Computed values

compound & symmetry & system & functional & remark & result & measured \\
\hline
hexagonal Ni$_3$In & - & $\mathrm{As_{In}}$, site fraction 1/6 & DFT (PBEsol) & - & spin polarization near the Fermi level -2.84 %; max. atomic spin moment m$_s$ 0.033 Bohr magnetons & - \\
MgCd$_5$ZnTe$_7$ & R3m & $\mathrm{S_{Te}}$ (site 5 of 7), site fraction 1/21 & DFT (PBEsol) & - & substitutional energy -0.55 eV & - \\
ScAgAs$_2$ & P4/nmm & - & HSE06 hybrid DFT & - & density of states within about 0.2 eV of the Fermi energy 0.226 states/eV per atom & - \\
CoPt & P4/nmm & - & r2SCAN meta-GGA & - & V/N 13.2 A^3/atom & CoPt (P4/mmm): volume 13.34 Å³/atom (diffraction) \\
Ga$_5$P$_3$As$_2$ & Imm2 & - & DFT (PBEsol) & - & electron effective mass m* 0.08 m_0 & - \\
La3ZnIn2 & P4/mmm & - & r2SCAN+rVV10+SOC & - & density of states within about 0.2 eV of the Fermi energy 0.794 states/eV per atom & - \\
Ba$_2$Au (100) surface & I4/mcm & t$_{film}$ = 3.9 Å & DFT (PBEsol) & doubtful & WF 2.16 eV & - \\
Ti$_2$GaC (11$\bar{2}$0) surface & R3m & t$_{film}$ = 6.1 Å & optB88-vdW & - & calculated band-gap energy 0.00 eV & - \\
MnFeSe$_2$F$_2$ & Pm & - & rev-vdW-DF2 & - & V/N 16.6 A^3/atom & - \\
Ra$_2$Sn & Fm$\bar{3}$m & - & r2SCAN meta-GGA & - & unit-cell parameter a 8.656 Å & - \\
ScGaO3 & P63/mmc & - & DFT (PBEsol) & - & unit-cell parameter a 3.304 Å; cell parameter along the c axis 12.24 Å & - \\
YTaN2 & R-3m & (10-10) surface, 5.6 Å film & r2SCAN meta-GGA & - & calculated band-gap energy 0.00 eV & - \\
Sn$_3$AsTe$_2$ & - & (110) slab, ~12 Å thick, indexed on the ordered crystal's axes & r2SCAN meta-GGA & - & WF 4.43 eV & - \\
half-Heusler VRuSb & F-43m & (110) surface, 12.7 Å film & r2SCAN meta-GGA & - & VBM depth below vacuum 4.41 eV & - \\
YPdAs2 & C2/m & Au substituting for Pd, 1 in 8 & v2-sregTM & doubtful: the cells may differ in a second way, such as a distortion that only some of them made, so their differences needn't come from the stated change & density of states within about 0.4 eV of the Fermi energy 0.596 states/eV per atom & - \\
Cs$_3$PdH$_5$ & P4/mbm & neutral $\mathrm{Cu_{i}}$, calculated in a cell of 36 atoms & r2SCAN meta-GGA & - & calculated width of the largest electronic gap close to E$_F$ 1.940 eV; calculated energy separation between the highest filled and lowest empty states 0.139 eV & - \\
Ti2ZnSb3 & P-4m2 & neutral Sb vacancy (5-fold site), 24-atom cell, from the pure elements & HSE06 hybrid DFT & doubtful: it includes the strain energy of another functional's geometry & defect formation energy 2.58 eV & - \\
Sn$_3$GeO$_8$ & Cm & neutral $\mathrm{Ge_{i}}$, 36-site supercell, all Δμ = 0 relative to the elemental phases & OFR2 & doubtful: it includes the strain energy of another functional's geometry & defect formation energy 1.06 eV & - \\
ZrSnSSe$_3$ & Pmn2$_1$ & ultrathin sheet, thickness of 2 layers & DFT-LDA & doubtful & WF 6.22 eV & - \\
CrIr$_2$Rh (100) surface & I4/mmm & t$_{film}$ = 5.7 Å & DFT-LDA & doubtful: it includes the strain energy of another functional's geometry & surface energy γ 3.76 J/m2 & - \\
Sr$_6$S$_5$Se (010) surface & C2/m & t$_{film}$ = 6.4 Å & r2SCAN+rVV10 & - & E$_{vac}$ − E$_{CBM}$ 2.18 eV & - \\
Mg$_2$ZnS$_2$Se (100) surface & Cmc2$_1$ & t$_{film}$ = 11.9 Å & PET-MAD-S 1.6+D3(BJ) (machine-learned potential) & - & surface energy γ 0.77 J/m2 & - \\
MnFeNiGa (110) surface & F$\bar{4}$3m & t$_{film}$ = 4.0 Å & r2SCAN meta-GGA & doubtful: it includes the strain energy of another functional's geometry & surface energy γ 1.58 J/m2 & - \\
MgCd$_2$HgTe$_4$ & Amm2 & $\mathrm{Ga_{Cd}}$, site fraction 1/8 & PET-OMat-S (machine-learned potential) & - & substitutional energy 0.55 eV & - \\